HSE06 gives Pd2WTi3 (space group Cmmm) (at p = 4.5 GPa) (remark: without LO-TO splitting) a highest Γ-point phonon frequency of 278 cm⁻¹. Measurements on unstrained NbTe2 (monoclinic distorted 1T, C2/m) find a highest zone-centre phonon of 254.1 cm⁻¹ (Raman spectroscopy). r2SCAN+D3(BJ) predicts that 1T-niobium ditelluride (space group P-3m1) (uniaxial strain ∥ [1-100]: -1.5%, transverse dimensions constant) (remark: without LO-TO splitting) has a highest Γ-point phonon frequency of 268 cm⁻¹. r2SCAN gives CaHgI2 (space group R-3m) (+4.5% biaxial strain in the (11-20) plane, other dimensions held) (remark: without LO-TO splitting) a highest Γ-point phonon frequency of 203 cm⁻¹. r2SCAN predicts that K2NiF4-type dicalcium silicate (space group I4/mmm) (sheared by +4.5% between the [001] and [100] axes) (remark: without LO-TO splitting) has a highest Γ-point phonon frequency of 742 cm⁻¹. PBEsol gives Hg2Cu4SiGeS8 (space group Pm) (uniaxial strain ∥ [100]: +1%, transverse dimensions constant) (remark: without LO-TO splitting) a highest Γ-point phonon frequency of 488 cm⁻¹. Experiment gives C (Fd-3m) a highest zone-centre phonon of 1332 cm⁻¹ (diamond, single crystal, T2g, Raman). r2SCAN predicts that diamond (carbon) (remark: without LO-TO splitting) has a highest Γ-point phonon frequency of 1323 cm⁻¹. r2SCAN predicts that VGa (space group Cmmm) (remark: without LO-TO splitting) has a highest Γ-point phonon frequency of 294 cm⁻¹. HSE06 gives Ga5PAs4 (space group I-4m2) (-0.8% (001) biaxial strain) (remark: without LO-TO splitting) a highest Γ-point phonon frequency of 366 cm⁻¹.